DFT results

HSE06+D3 predicts that tetragonal Mn2B in I4/mcm has an average volume per atom of 11 A^3/atom. In experiments on it, the volume is 9.29 Å³/atom (diffraction). vdW-DF3-opt2 gives CrS in C2/c, no. 15 an E_form of -0.6 eV/atom. As measured, CrS (C2/c) has a formation enthalpy of -0.8066 eV/atom (monoclinic, 298 K). PBEsol, Reuss's bound, as under hydrostatic pressure gives paraelectric SbSI in Pnma a bulk elastic modulus of 17 GPa. DFT-PBE predicts that AlI3 in P2_1/c, no. 14 has an E_form of -0.7 eV/atom. As measured, it has a formation enthalpy of -313.8 kJ/mol (298.15 K, evaluated thermochemical table). B3LYP gives Ag2PdO2 in Immm, no. 71 a unit-cell parameter a of 3.083 angstrom, a lattice parameter b of 4.467 angstrom and a unit-cell edge length c of 10.944 angstrom. In experiments on Ag2PdO2 (Immm), a = 3.008, b = 4.555, c = 9.898 Å (diffraction, on the paper's own axes). revPBE+D3 predicts that wurtzite ZnO in P6_3mc, no. 186 has a bulk elastic modulus of 133 GPa. Experiment gives it a bulk modulus of 143 GPa (wurtzite). vdW-DF-cx predicts that dimorphite (As4S3) in Pnma has a calculated bandgap energy of 1.7 eV. revTPSS predicts that YbTe in Fm-3m has a polycrystalline shear modulus G of 31.0 GPa, an isotropic modulus of elasticity E of 75.4 GPa, an effective isotropic Poisson ratio of 0.214, an elastic stiffness c11 of 122 GPa, an elastic stiffness c12 of 4.7 GPa and an elastic stiffness c13 of 4.7 GPa. PBE0 gives chalcopyrite CuInSe2 in I-42d a characteristic Debye temperature Θ of 236 K. In the lab, it shows a Debye temperature of 222 K (limit T to 0 K). r2SCAN+rVV10 predicts that CsCl-type NiAl has a unit-cell parameter a of 2.857 angstrom. Experiment gives NiAl (Pm-3m) a = 2.89 Å (β, CsCl type, 298 K). r2SCANh gives rock-salt VO in Fm-3m a spin magnetic moment μ_S on the vanadium atom of 2.15 μ_B. DFT-PBE predicts that EuIn2As2 in P6_3/mmc, no. 194 has a spin magnetic moment μ_S on the europium atom of 6.80 μ_B. RPBE gives Pb4V2O4(Se2O5)(SeO3)4 in Fdd2, no. 43 (remark: it relaxed far from the starting structure) a unit-cell parameter a of 12.715 angstrom, a lattice parameter b of 29.298 angstrom and a unit-cell edge length c of 14.444 angstrom. In the lab, it shows a = 12.215, b = 25.029, c = 13.015 Å (296 K, diffraction, on the paper's own axes). rev-vdW-DF2 predicts that CoGa3 in P4_2/mnm, no. 136 has a magnetic moment of 0.0 μ_B/atom. BEEF-vdW, with its ensemble's spread predicts that antifluorite Li2Te in Fm-3m has an E_form of -1.0 eV/atom. In the lab, it shows a formation enthalpy of -85 kcal/mol, or -1.23 eV/atom (298 K). vdW-DF2 gives monoclinic Ga2S3 a unit-cell parameter a of 11.566 angstrom, a lattice parameter b of 6.642 angstrom, a unit-cell edge length c of 7.308 angstrom and a lattice angle β of 121.12 deg. Measurements on Ga2S3 (Cc) find a = 11.127, b = 6.412, c = 7.038 Å (monoclinic alpha'-Ga2S3, 300 K, powder XRD, on the paper's own axes). optB88-vdW predicts that PtHg in P4/mmm, no. 123 has an E_form of 0.1 eV/atom. HSEsol predicts that rock-salt RbF has an ε_s of 7. Measurements on it find a static permittivity of 6.5 (NaCl structure, 300 K, 500 Hz to 20 MHz). r2SCAN0 gives CePt2 in Fd-3m, no. 227 an average volume per atom of 19 A^3/atom. optB88-vdW predicts that η-TiNi3 in P6_3/mmc, no. 194 has an elastic stiffness c33 of 359 GPa, an elastic stiffness c44 of 82.8 GPa and an elastic stiffness c66 of 100 GPa. B3LYP predicts that Rh2Si in Pnma, no. 62 has a unit-cell parameter a of 5.640 angstrom, a lattice parameter b of 3.973 angstrom and a unit-cell edge length c of 7.304 angstrom. As measured, it has a = 5.41, b = 3.93, c = 7.38 Å (X-ray diffraction, on the paper's own axes). PBE+D3 predicts that rutile ZnF2 has an elastic stiffness c33 of 185 GPa, an elastic stiffness c44 of 33.2 GPa and an elastic stiffness c66 of 78.1 GPa. In the lab, it shows a C33 of 192.2 GPa, a C44 of 39.5 GPa and a C66 of 80.7 GPa. rVV10 gives α-GeS an average volume per atom of 22 A^3/atom. In experiments on it, the volume is 20.48 Å³/atom (diffraction). DFT (LDA) gives BaTm2CuO5 in Pnma, no. 62 an ε_s of 21. When it is measured, the static permittivity is 12.8 (ceramic, microwave frequency).